* Ag2HgSiTe4 (space group I-42m): PET-OMAD-S (machine-learned potential) bulk elastic modulus 45 GPa
* GaSb2BAs4 (space group P3m1): r2SCAN-L density of states within about 0.2 eV of the Fermi energy 0.409 states/eV per atom
* Ti2Al3Ag3 (space group Pm): PET-OMat-S (machine-learned potential) (remark: doubtful: the cell and its end members may not have kept one structure) formation energy referenced to the P63/mmc phases of TiAg3 and TiAl3 -82.59 meV per atom
* SrBi2ZrO6 (space group R3): r2SCAN meta-GGA lowest Γ-point phonon frequency excluding acoustic modes (imaginary reported as negative) 75.25 cm^-1, average high-frequency dielectric constant 5.069, directionally averaged long-wavelength refractive index 2.251, Δn (n_e − n_o) -0.077
* CdY2Ag (space group Fm-3m): AM05 cell volume per atom 24 Å3/atom
* Si6GeC5 (space group P31m): DFT (PBEsol) Γ-point frequency of the computational cell's topmost phonon branch 802.9 cm^-1, formation energy referenced to the P63mc phases of SiC and SiGe 202.6 meV per atom
* AlB4P4Sb (space group I-4): HSE06 hybrid DFT calculated direct band gap 2.410 eV
* NaKSeO4 (space group I-4): HSE06 hybrid DFT calculated electronic band gap 5.8 eV
* hexagonal diamond Si, (0001) biaxial strain, ε = +0.75%: PET-OMat-S (machine-learned potential) cell volume per atom 21 Å3/atom [measured: unstrained Si (Fd-3m): volume = 20.02 Å³/atom (298 K, diffraction)]
* Cu2InAlSe3S (space group P1): DFT (PBEsol) cell volume per atom 22 Å3/atom
* PdGa2F6 (space group Fm-3m): DFT (PBEsol) (remark: doubtful: two programs disagree under PBEsol) calculated electronic band gap 1.2 eV
* NaBaSrO6I (space group F-43m): r2SCAN meta-GGA enthalpy of formation -2.0 eV/atom
* YHfB4 (space group Immm): r2SCAN meta-GGA density of states within about 0.2 eV of the Fermi energy 0.187 states/eV per atom, isotropically averaged Drude plasma energy 5.257 eV, (ρλ)_avg over directions 14.01 10⁻¹⁶ Ω m²
* LaGaSe2 (space group R-3m): PET-OMat-S (machine-learned potential) G_VRH 20.88 GPa, E_VRH 51.84 GPa, second-order elastic constant C11 62.42 GPa, second-order elastic constant C12 19.37 GPa, second-order elastic constant C13 21.60 GPa, second-order elastic constant C33 51.15 GPa
* AlGaSe3 (space group Cc): r2SCAN+SOC formation energy referenced to the I41md phases of Ga2Se3 and Al2Se3 2.475 meV per atom
* CuIrSnS4 (space group Imma): PET-OMat-S (machine-learned potential) enthalpy of formation -0.4 eV/atom
* vacancy-ordered double perovskite Cs2HfBr6: DFT (PBEsol) crystallographic density D_x 4.891 g cm⁻³, mean nearest-neighbor separation 2.872 Å, lattice parameter along the a axis 10.79 Å, average distance between Cs and its 12 nearest neighbours 3.814 Å [measured: a = 10.91 Å (K2PtCl6 type)]
* YZr3 (space group Pmm2): r2SCAN meta-GGA electron-phonon mass enhancement parameter λ 0.403, electron mean free path λ (300 K) 4.662 nm
* LaRhGe (space group P4/nmm): PET-OMat-S (machine-learned potential) lowest Γ-point phonon frequency excluding acoustic modes (imaginary reported as negative) 92.02 cm^-1
* TiGeO4 (space group I-4m2), (110) biaxial strain, ε = -3.6%: SevenNet-l3i5 (machine-learned potential) lowest Γ-point phonon frequency excluding acoustic modes (imaginary reported as negative) 147.5 cm^-1
* AgCd2InS4 (space group I-42m): PET-MAD-S 1.6 (machine-learned potential) cell volume per atom 25 Å3/atom
* Hf2Nb2VN5 (space group P3m1): DFT (PBEsol) bulk elastic modulus 298 GPa
* PtPbSbO6 (space group P312): HSE06 hybrid DFT second-order elastic constant C33 122.6 GPa, second-order elastic constant C44 57.77 GPa, VRH Poisson's ratio 0.288, longitudinal wave speed c_L in a polycrystal 4.830 km s⁻¹, isotropic aggregate V_S 2.634 km s⁻¹, Debye characteristic temperature from elastic data 370.2 K
* Ca2CdBi2 (space group Cmc21), with the lattice vectors of Sr2CdBi2: HSE06 hybrid DFT calculated electronic band gap 0.3 eV